Relaxed structures from a DFT study of interstitial Ag in PbTiO3 (P4mm)

They can include metastable forms and reference structures, such as a clean host or a free molecule. Learned potentials proposed many of the starting structures, and made any amorphous part.

A periodic cell (AgO36Pb12Ti12, charge +1), relaxed in r2SCAN with forces of up to 0.12 eV/Å left:
61
Lattice="7.6846 -3.8423 4.4826 3.8423 7.6846 -4.4826 -3.8423 7.6846 4.4826" pbc="T T T"
O 3.829 5.754 -2.553
Ti 5.717 5.739 -2.278
O 1.931 1.96 -0.565
O 1.869 9.531 -0.577
O 1.866 5.723 -0.519
O 5.771 5.726 -0.52
Pb 0.052 10.922 -0.004
Pb 0.112 0.574 0.066
Pb 3.839 3.81 0.146
Pb 7.689 3.782 0.079
Pb 0.007 3.949 0.139
Pb 0.001 7.537 0.106
Pb 3.797 7.604 0.053
Pb 7.687 7.652 0.109
Pb 3.773 11.596 0.071
O 3.771 9.578 1.51
O 5.73 7.652 1.637
O 5.756 -0.008 1.746
O 7.692 1.899 1.718
O 5.768 3.821 1.72
O 9.596 3.832 1.707
O 0.011 5.747 1.688
O 3.836 5.728 1.716
O 1.932 7.651 1.726
O 0.004 9.528 1.745
O 1.913 11.496 1.714
O 1.909 0.035 1.758
O 3.855 1.923 1.783
O 0.009 1.976 1.791
O 1.928 3.832 1.769
O 7.675 5.791 1.755
Ti 5.641 9.593 1.93
Ti 5.743 5.73 2.114
Ti 9.577 5.715 2.126
Ti 5.792 1.904 2.188
Ti 9.629 1.894 2.198
Ti 1.937 5.757 2.203
Ti 1.947 9.576 2.171
Ti 1.975 1.932 2.273
O 5.331 9.579 3.699
O 5.783 -1.937 3.937
O 5.791 5.749 3.905
O -1.795 5.792 3.871
O 2.017 9.586 3.927
O 1.928 1.917 4.03
O 5.843 1.911 3.958
O 1.896 5.775 3.961
Ag 7.449 9.603 4.063
Pb 3.838 3.855 4.604
Pb -0.019 7.662 4.649
Pb 3.834 7.709 4.578
O 3.828 1.915 6.071
O 1.878 3.853 6.142
O 5.749 -0.005 6.202
O 5.755 3.839 6.174
O -0.024 5.768 6.202
O 5.757 7.659 6.174
O 3.831 5.708 6.262
Ti 5.764 1.92 6.584
Ti 1.886 5.761 6.633
Ti 5.736 5.779 6.617

A periodic cell (AgO36Pb12Ti12, charge +2, atomic moments summing to 0.9 μB), relaxed in r2SCAN with forces of up to 0.20 eV/Å left:
61
Lattice="7.6846 -3.8423 4.4826 3.8423 7.6846 -4.4826 -3.8423 7.6846 4.4826" pbc="T T T"
O 3.796 5.777 -2.822
Ti 5.712 5.781 -2.417
O 1.844 2.02 -0.626
O 1.868 5.738 -0.636
O 5.714 5.851 -0.63
O 1.899 9.569 -0.534
Pb 3.879 3.926 0.04
Pb 11.458 3.911 0.049
Pb 7.712 3.955 0.028
Pb -0.025 11.524 0.106
Pb 3.711 11.457 0.053
Pb 0.46 3.889 0.182
Pb -0.048 7.645 0.158
Pb 3.646 7.682 0.155
Pb 7.164 7.651 0.225
O 5.734 0.015 1.467
O 1.895 0.01 1.648
O 3.794 1.919 1.621
O 7.654 1.959 1.583
O 5.693 3.899 1.628
O -0.007 1.948 1.703
O 9.573 3.89 1.665
O 7.608 5.767 1.74
O -0.04 9.603 1.719
O 1.859 11.53 1.704
O 1.957 3.847 1.784
O 0.002 5.725 1.769
O 3.788 5.769 1.785
O 1.871 7.685 1.832
O 5.65 7.678 1.825
O 3.774 9.61 1.751
Ti 5.734 2.018 1.882
Ti 9.566 1.959 2.052
Ti 1.9 1.858 2.164
Ti 9.571 5.791 2.187
Ti 1.859 9.638 2.216
Ti 5.694 9.641 2.199
Ti 5.7 5.731 2.257
Ti 1.904 5.795 2.304
O 5.733 -2.107 3.666
Ag 5.729 -0.026 3.727
O 5.752 2.065 3.713
O 1.886 1.768 3.935
O 5.733 9.718 3.949
O -1.982 5.727 3.965
O 5.752 5.669 4.005
O 1.848 9.714 3.984
O 1.884 5.724 4.057
Pb 3.893 3.719 4.549
Pb -0.102 7.711 4.508
Pb 3.857 7.708 4.535
O 1.865 3.785 6.064
O 3.815 5.741 6.071
O -0.06 5.758 6.075
O 5.7 7.704 6.127
O 3.775 1.891 6.202
O 5.726 3.803 6.205
O 5.714 -0.011 6.303
Ti 1.882 5.655 6.299
Ti 5.712 5.766 6.557
Ti 5.719 1.864 6.693

A periodic cell (AgO36Pb12Ti12, charge +2, net moment 1 μB), relaxed in HSE06 with forces of up to 0.10 eV/Å left:
61
Lattice="7.6846 -3.8423 4.4826 3.8423 7.6846 -4.4826 -3.8423 7.6846 4.4826" pbc="T T T"
O 3.854 5.616 -2.627
Ag 3.859 7.684 -2.577
Ti 5.86 5.687 -2.295
O 1.9 1.922 -0.661
O 1.837 5.688 -0.569
O 5.884 5.687 -0.58
O 1.86 9.689 -0.542
Pb 0.016 3.839 0.136
Pb 3.887 3.896 0.141
Pb 7.704 3.864 0.135
Pb 0.04 7.681 0.142
Pb 7.668 7.701 0.125
Pb 3.868 11.495 0.11
Pb 0.021 11.605 0.103
Pb 3.844 7.666 0.354
O 5.749 0.028 1.659
O 7.673 1.888 1.689
O 3.873 1.976 1.699
O 1.965 3.874 1.739
O 5.801 3.862 1.739
O 0.021 5.757 1.734
O 7.684 5.808 1.725
O 1.933 7.688 1.742
O 5.776 7.684 1.722
O 0.024 9.63 1.711
O 3.855 9.601 1.708
O 1.974 11.522 1.692
O 2.088 0.019 1.835
O 3.864 5.776 1.756
O 0.017 2.068 1.852
O 9.47 3.855 1.86
Ti 5.765 9.599 2.138
Ti 5.779 1.945 2.173
Ti 9.522 1.857 2.2
Ti 2.022 2.019 2.222
Ti 1.917 5.766 2.215
Ti 5.796 5.752 2.217
Ti 9.532 5.853 2.228
Ti 1.919 9.635 2.172
O 5.806 -1.929 3.807
O 5.795 1.918 3.897
O 2.022 1.993 3.941
O -1.944 5.797 3.87
O 1.931 5.766 3.94
O 5.808 5.762 3.941
O 1.934 9.652 3.892
O 5.82 9.657 3.864
Pb 3.88 3.858 4.527
Pb -0.03 7.739 4.585
Pb 3.817 7.713 4.583
O 0.018 5.737 6.134
O 5.728 7.692 6.143
O 5.741 0.018 6.188
O 3.86 1.965 6.21
O 1.978 3.847 6.205
O 5.74 3.852 6.216
O 3.848 5.724 6.19
Ti 5.813 1.904 6.626
Ti 1.887 5.837 6.555
Ti 5.837 5.827 6.568
Pb 3.844 3.955 8.032

A periodic cell (AgO36Pb12Ti12, charge +2, net moment 1 μB), relaxed in DD-RSH-CAM with forces of up to 0.19 eV/Å left:
61
Lattice="7.6846 -3.8423 4.4826 3.8423 7.6846 -4.4826 -3.8423 7.6846 4.4826" pbc="T T T"
O 3.855 5.619 -2.626
Ag 3.858 7.687 -2.602
Ti 5.861 5.687 -2.289
O 1.903 1.922 -0.681
O 1.836 5.682 -0.578
O 5.885 5.683 -0.587
O 1.857 9.694 -0.55
Pb 0.022 3.837 0.143
Pb 7.703 3.865 0.147
Pb 7.669 7.7 0.139
Pb 3.866 11.494 0.124
Pb 0.027 11.606 0.114
Pb 3.892 3.893 0.16
Pb 0.042 7.682 0.152
Pb 3.84 7.662 0.369
O 5.748 0.027 1.659
O 7.674 1.891 1.691
O 3.871 1.976 1.707
O 1.966 3.873 1.746
O 5.8 3.863 1.742
O 0.024 5.756 1.731
O 7.685 5.807 1.727
O 1.935 7.687 1.743
O 5.773 7.684 1.72
O 0.024 9.63 1.71
O 3.854 9.596 1.706
O 1.973 11.524 1.697
O 2.088 0.021 1.841
O 3.863 5.778 1.762
O 0.018 2.072 1.861
O 9.47 3.857 1.866
Ti 5.765 9.601 2.133
Ti 5.78 1.942 2.168
Ti 9.523 1.857 2.204
Ti 2.022 2.019 2.229
Ti 1.914 5.765 2.217
Ti 5.799 5.752 2.218
Ti 9.532 5.854 2.233
Ti 1.917 9.637 2.17
O 5.804 -1.929 3.788
O -1.939 5.794 3.848
O 5.817 9.652 3.845
O 5.792 1.917 3.88
O 2.026 1.995 3.935
O 1.928 5.768 3.929
O 5.808 5.763 3.93
O 1.933 9.65 3.877
Pb 3.88 3.856 4.553
Pb -0.034 7.742 4.601
Pb 3.813 7.715 4.604
O 0.016 5.74 6.136
O 5.732 7.695 6.146
O 5.743 0.017 6.187
O 3.86 1.959 6.21
O 1.971 3.846 6.203
O 5.747 3.851 6.215
O 3.848 5.729 6.187
Ti 5.813 1.903 6.617
Ti 1.889 5.833 6.55
Ti 5.834 5.825 6.562
Pb 3.84 3.964 8.017

A periodic cell (AgO36Pb12Ti12, charge +1), relaxed in DD-RSH-CAM with forces of up to 0.53 eV/Å left:
61
Lattice="7.6846 -3.8423 4.4826 3.8423 7.6846 -4.4826 -3.8423 7.6846 4.4826" pbc="T T T"
O 3.873 5.707 -2.871
Ti 5.811 5.746 -2.428
Ag 3.863 7.706 -1.685
O 1.877 5.736 -0.775
O 1.918 1.958 -0.686
O 5.833 5.759 -0.724
O 1.911 9.668 -0.732
Pb 0.01 3.912 0.05
Pb 7.68 3.897 0.086
Pb 3.86 3.951 0.109
Pb 7.639 7.722 0.119
Pb 0.052 11.542 0.097
Pb 3.868 11.455 0.141
Pb 0.059 7.674 0.155
Pb 3.846 7.688 0.762
O 0.02 1.986 1.54
O 1.992 0.03 1.57
O 5.752 0.008 1.642
O 7.67 1.91 1.592
O 3.862 1.981 1.62
O 9.566 3.886 1.576
O 1.944 3.892 1.656
O 5.795 3.887 1.702
O 0.024 5.752 1.717
O 7.673 5.808 1.657
O 0.031 9.616 1.716
O 1.95 11.504 1.681
O 3.86 5.757 1.902
O 1.914 7.683 1.914
O 5.791 7.697 1.886
O 3.854 9.617 1.903
Ti 9.591 1.912 2.003
Ti 5.77 1.95 2.082
Ti 1.988 1.988 2.057
Ti 9.586 5.83 2.052
Ti 1.874 5.706 2.275
Ti 5.843 5.71 2.266
Ti 1.868 9.676 2.267
Ti 5.831 9.663 2.273
O 5.776 -1.899 3.803
O 5.788 1.946 3.796
O 1.991 1.979 3.761
O -1.89 5.724 3.858
O 1.858 5.636 3.977
O 5.896 5.652 3.97
O 1.835 9.738 3.967
O 5.863 9.689 3.974
Pb 3.866 3.81 4.622
Pb -0.001 7.704 4.578
Pb 3.83 7.673 4.658
O 5.751 0.041 6.085
O 0.02 5.735 6.108
O 3.845 5.748 6.145
O 5.748 7.669 6.078
O 3.85 1.933 6.209
O 1.94 3.822 6.221
O 5.785 3.829 6.185
Ti 5.789 1.915 6.632
Ti 1.908 5.781 6.565
Ti 5.788 5.775 6.561
Pb 3.868 3.998 8.816

A periodic cell (AgO36Pb12Ti12, charge +3), relaxed in HSE06 with forces of up to 0.21 eV/Å left:
61
Lattice="7.6846 -3.8423 4.4826 3.8423 7.6846 -4.4826 -3.8423 7.6846 4.4826" pbc="T T T"
Ag 3.847 7.681 -2.669
O 3.844 5.724 -2.648
Ti 5.87 5.652 -2.282
O 1.911 1.918 -0.655
O 5.875 5.648 -0.552
O 1.822 5.652 -0.544
O 1.832 9.697 -0.521
Pb 0.007 3.823 0.09
Pb 7.683 3.842 0.092
Pb 3.877 3.869 0.13
Pb 0.017 7.673 0.13
Pb 7.661 7.691 0.11
Pb 3.86 11.491 0.098
Pb 0.003 11.581 0.053
Pb 3.823 7.644 0.328
O 5.76 0.031 1.64
O 3.845 1.916 1.729
O 7.677 1.918 1.703
O 5.76 3.832 1.736
O 0.011 5.749 1.719
O 7.68 5.744 1.731
O 1.922 7.677 1.745
O 5.761 7.656 1.71
O 0.012 9.61 1.694
O 3.831 9.596 1.694
O 1.924 11.527 1.699
O 1.962 0.004 1.832
O 0.004 1.951 1.846
O 1.916 3.842 1.771
O 9.573 3.844 1.844
O 3.836 5.751 1.759
Ti 5.746 9.581 2.102
Ti 9.491 1.821 2.213
Ti 5.77 1.924 2.176
Ti 2.03 2.025 2.248
Ti 5.771 5.728 2.202
Ti 1.895 5.762 2.211
Ti 9.493 5.86 2.237
Ti 1.898 9.616 2.159
O 5.787 -1.919 3.804
O 5.799 9.639 3.838
O 5.792 1.88 3.912
O -1.942 5.783 3.86
O 1.906 5.781 3.949
O 5.794 5.76 3.937
O 1.915 9.638 3.893
O 2.007 1.976 3.98
Pb 3.872 3.861 4.524
Pb -0.029 7.73 4.537
Pb 3.803 7.697 4.56
O -0.006 5.773 6.145
O 5.762 7.7 6.147
O 5.758 -0.013 6.191
O 3.854 1.94 6.201
O 5.735 3.843 6.207
O 1.959 3.851 6.192
O 3.849 5.738 6.178
Ti 1.89 5.84 6.547
Ti 5.811 1.894 6.607
Ti 5.828 5.811 6.569
Pb 3.815 3.91 7.943

A periodic cell (AgO36Pb12Ti12, charge +2, atomic moments summing to 0.9 μB), relaxed in HSE06:
61
Lattice="7.6846 -3.8423 4.4826 3.8423 7.6846 -4.4826 -3.8423 7.6846 4.4826" pbc="T T T"
O 3.854 5.615 -2.628
Ag 3.859 7.685 -2.581
Ti 5.859 5.688 -2.298
O 1.9 1.923 -0.652
O 1.837 5.69 -0.561
O 5.883 5.687 -0.57
O 1.859 9.688 -0.532
Pb 0.018 3.84 0.127
Pb 3.887 3.897 0.132
Pb 7.706 3.867 0.127
Pb 0.04 7.681 0.136
Pb 7.669 7.7 0.119
Pb 3.868 11.495 0.103
Pb 0.022 11.606 0.096
Pb 3.846 7.665 0.345
O 5.747 0.029 1.658
O 7.673 1.888 1.686
O 3.872 1.977 1.697
O 1.966 3.874 1.739
O 5.801 3.862 1.739
O 0.023 5.757 1.735
O 7.684 5.808 1.724
O 1.935 7.687 1.741
O 5.776 7.683 1.721
O 0.024 9.629 1.712
O 3.855 9.6 1.706
O 1.974 11.521 1.692
O 2.089 0.019 1.835
O 3.864 5.775 1.755
O 0.017 2.07 1.852
O 9.469 3.856 1.859
Ti 5.766 9.599 2.137
Ti 5.779 1.945 2.171
Ti 9.523 1.86 2.196
Ti 2.022 2.019 2.22
Ti 1.918 5.766 2.214
Ti 5.796 5.752 2.216
Ti 9.533 5.852 2.226
Ti 1.92 9.634 2.17
O 5.803 -1.928 3.815
O 5.795 1.918 3.907
O -1.947 5.795 3.88
O 1.934 9.651 3.902
O 5.819 9.656 3.875
O 2.022 1.993 3.951
O 1.932 5.766 3.951
O 5.807 5.761 3.953
Pb 3.882 3.858 4.526
Pb -0.031 7.741 4.578
Pb 3.817 7.714 4.577
O 0.017 5.735 6.131
O 5.726 7.693 6.141
O 5.741 0.018 6.186
O 3.86 1.964 6.21
O 1.977 3.847 6.206
O 5.74 3.851 6.217
O 3.848 5.724 6.19
Ti 5.813 1.904 6.625
Ti 1.887 5.837 6.551
Ti 5.836 5.827 6.566
Pb 3.843 3.956 8.033

A periodic cell (AgO36Pb12Ti12, charge +1), relaxed in HSE06 with forces of up to 0.23 eV/Å left:
61
Lattice="7.6846 -3.8423 4.4826 3.8423 7.6846 -4.4826 -3.8423 7.6846 4.4826" pbc="T T T"
O 3.869 5.699 -2.865
Ti 5.811 5.748 -2.422
Ag 3.862 7.705 -1.722
O 1.93 1.971 -0.661
O 1.878 5.736 -0.736
O 5.828 5.765 -0.69
O 1.914 9.663 -0.696
Pb 0.008 3.915 0.03
Pb 3.851 3.947 0.096
Pb 7.677 3.899 0.061
Pb 0.062 7.668 0.139
Pb 7.642 7.72 0.101
Pb 0.052 11.533 0.075
Pb 3.866 11.457 0.132
Pb 3.845 7.689 0.755
O 0.019 1.99 1.542
O 1.993 0.029 1.564
O 5.754 0.011 1.64
O 7.67 1.905 1.594
O 3.862 1.977 1.631
O 9.557 3.882 1.581
O 1.939 3.889 1.655
O 5.798 3.884 1.696
O 0.023 5.748 1.713
O 7.676 5.805 1.654
O 0.03 9.618 1.708
O 1.947 11.508 1.68
O 3.859 5.748 1.892
O 1.905 7.683 1.909
O 5.798 7.694 1.875
O 3.854 9.626 1.893
Ti 9.588 1.912 2.012
Ti 1.987 1.988 2.064
Ti 5.77 1.951 2.084
Ti 9.587 5.829 2.059
Ti 1.878 5.709 2.273
Ti 5.84 5.712 2.259
Ti 1.872 9.674 2.261
Ti 5.83 9.66 2.262
O 5.77 -1.895 3.824
O 1.982 1.975 3.795
O 5.795 1.953 3.824
O -1.893 5.72 3.882
O 1.865 5.643 3.997
O 5.889 5.654 3.986
O 1.837 9.732 3.983
O 5.862 9.685 3.986
Pb 3.871 3.81 4.604
Pb 0.007 7.71 4.553
Pb 3.835 7.675 4.62
O 5.752 0.037 6.091
O 0.018 5.739 6.112
O 3.847 5.75 6.147
O 5.745 7.672 6.078
O 3.853 1.933 6.203
O 1.942 3.825 6.22
O 5.785 3.83 6.198
Ti 5.789 1.914 6.632
Ti 1.908 5.783 6.563
Ti 5.79 5.777 6.562
Pb 3.872 3.999 8.777

A periodic cell (AgO36Pb12Ti12, charge +3), relaxed in DD-RSH-CAM:
61
Lattice="7.6846 -3.8423 4.4826 3.8423 7.6846 -4.4826 -3.8423 7.6846 4.4826" pbc="T T T"
O 3.845 5.726 -2.648
Ag 3.84 7.676 -2.65
Ti 5.87 5.647 -2.294
O 1.899 1.894 -0.667
O 5.871 5.623 -0.574
O 1.835 5.653 -0.544
O 1.825 9.692 -0.531
Pb 0.006 3.833 0.115
Pb 7.668 3.833 0.107
Pb 0.018 7.679 0.142
Pb 7.67 7.693 0.116
Pb 3.862 11.498 0.098
Pb -0.003 11.57 0.065
Pb 3.881 3.868 0.157
Pb 3.814 7.638 0.36
O 5.752 0.028 1.644
O 3.839 1.913 1.724
O 7.671 1.898 1.739
O 5.752 3.828 1.746
O 0.011 5.75 1.717
O 7.68 5.747 1.724
O 5.764 7.659 1.69
O 0.016 9.619 1.682
O 3.833 9.601 1.68
O 1.932 11.523 1.689
O 1.949 -0.001 1.845
O 1.918 3.844 1.776
O 3.832 5.751 1.771
O 1.915 7.673 1.758
O 0 1.941 1.866
O 9.568 3.837 1.862
Ti 1.905 9.619 2.149
Ti 5.743 9.583 2.089
Ti 9.492 1.817 2.222
Ti 5.762 1.918 2.184
Ti 5.774 5.734 2.198
Ti 1.895 5.759 2.216
Ti 9.491 5.857 2.238
Ti 2.03 2.025 2.251
O 5.783 -1.929 3.776
O -1.93 5.814 3.846
O 5.771 9.641 3.814
O 5.784 1.867 3.911
O 1.904 5.777 3.945
O 5.821 5.792 3.921
O 1.943 9.649 3.874
O 2.019 1.988 3.974
Pb 3.873 3.865 4.515
Pb -0.034 7.725 4.549
Pb 3.807 7.71 4.564
O -0.006 5.771 6.132
O 5.748 -0.013 6.208
O 3.858 1.956 6.205
O 5.743 3.849 6.194
O 1.973 3.853 6.171
O 3.857 5.735 6.176
O 5.773 7.702 6.15
Ti 1.886 5.837 6.529
Ti 5.811 1.9 6.604
Ti 5.831 5.812 6.566
Pb 3.818 3.917 7.944

A periodic cell (AgO36Pb12Ti12, charge +2, atomic moments summing to 1 μB), relaxed in DD-RSH-CAM with forces of up to 0.19 eV/Å left:
61
Lattice="7.6846 -3.8423 4.4826 3.8423 7.6846 -4.4826 -3.8423 7.6846 4.4826" pbc="T T T"
O 3.852 5.611 -2.615
Ag 3.856 7.68 -2.614
Ti 5.859 5.682 -2.294
O 1.899 1.9 -0.669
O 5.873 5.663 -0.576
O 1.848 5.683 -0.547
O 1.853 9.682 -0.539
Pb 0.019 3.839 0.137
Pb 7.699 3.858 0.144
Pb 0.05 7.69 0.141
Pb 7.679 7.705 0.127
Pb 3.87 11.5 0.105
Pb 0.023 11.608 0.1
Pb 3.897 3.898 0.161
Pb 3.839 7.659 0.36
O 5.738 0.028 1.663
O 7.671 1.876 1.728
O 3.864 1.969 1.709
O 0.024 5.76 1.735
O 7.684 5.809 1.736
O 1.937 7.689 1.748
O 5.771 7.686 1.715
O 0.03 9.636 1.694
O 3.853 9.6 1.696
O 1.973 11.521 1.69
O 2.094 0.015 1.836
O 0.017 2.067 1.842
O 1.956 3.871 1.757
O 5.807 3.86 1.754
O 3.859 5.775 1.77
O 9.461 3.849 1.876
Ti 5.767 9.605 2.121
Ti 5.772 1.935 2.179
Ti 9.524 1.857 2.219
Ti 2.018 2.015 2.226
Ti 1.913 5.766 2.219
Ti 5.8 5.758 2.219
Ti 9.531 5.85 2.231
Ti 1.923 9.639 2.165
O 5.792 -1.93 3.789
O 5.804 9.651 3.847
O 5.771 1.899 3.905
O 2.013 1.986 3.948
O -1.932 5.821 3.856
O 1.923 5.767 3.947
O 5.823 5.793 3.943
O 1.953 9.66 3.887
Pb 3.877 3.86 4.538
Pb -0.038 7.739 4.586
Pb 3.818 7.729 4.595
O 0.016 5.736 6.124
O 5.744 0.017 6.198
O 3.866 1.968 6.201
O 1.984 3.85 6.181
O 5.755 3.857 6.198
O 3.856 5.733 6.181
O 5.742 7.698 6.151
Ti 1.888 5.835 6.537
Ti 5.815 1.911 6.611
Ti 5.837 5.825 6.559
Pb 3.845 3.971 8.012

A periodic cell (AgO36Pb12Ti12, charge +1), relaxed in DD-RSH-CAM:
61
Lattice="7.6846 -3.8423 4.4826 3.8423 7.6846 -4.4826 -3.8423 7.6846 4.4826" pbc="T T T"
O 3.868 5.694 -2.868
Ti 5.813 5.748 -2.43
Ag 3.847 7.689 -1.696
O 1.865 5.735 -0.77
O 1.925 1.953 -0.679
O 5.847 5.768 -0.712
O 1.921 9.668 -0.711
Pb 0.013 3.915 0.054
Pb 3.851 3.942 0.111
Pb 7.68 3.901 0.055
Pb 0.068 7.682 0.142
Pb 7.653 7.728 0.108
Pb 0.052 11.539 0.082
Pb 3.875 11.457 0.138
Pb 3.843 7.691 0.767
O 1.985 0.026 1.572
O 5.752 0.01 1.643
O 7.665 1.907 1.57
O 0.018 1.981 1.561
O 3.854 1.975 1.648
O 9.542 3.884 1.588
O 1.929 3.882 1.682
O 5.796 3.887 1.673
O 0.03 5.76 1.728
O 7.673 5.804 1.654
O 0.036 9.622 1.694
O 1.953 11.505 1.682
O 3.857 5.747 1.894
O 1.913 7.687 1.923
O 5.8 7.697 1.861
O 3.857 9.62 1.899
Ti 9.583 1.914 1.991
Ti 1.981 1.979 2.083
Ti 5.769 1.952 2.074
Ti 9.585 5.828 2.056
Ti 1.874 5.706 2.29
Ti 5.843 5.71 2.25
Ti 1.873 9.678 2.264
Ti 5.83 9.657 2.273
O 5.775 -1.899 3.804
O 1.981 1.954 3.807
O 5.789 1.961 3.803
O -1.887 5.754 3.872
O 1.856 5.63 4.004
O 5.894 5.65 3.966
O 1.841 9.745 3.975
O 5.839 9.672 3.989
Pb 3.873 3.808 4.612
Pb -0.003 7.708 4.57
Pb 3.834 7.679 4.634
O 5.767 0.043 6.087
O 0.024 5.746 6.1
O 3.848 5.748 6.141
O 5.75 7.669 6.065
O 3.857 1.935 6.219
O 1.94 3.816 6.222
O 5.786 3.833 6.183
Ti 5.793 1.924 6.634
Ti 1.912 5.782 6.554
Ti 5.791 5.776 6.554
Pb 3.875 4.004 8.798
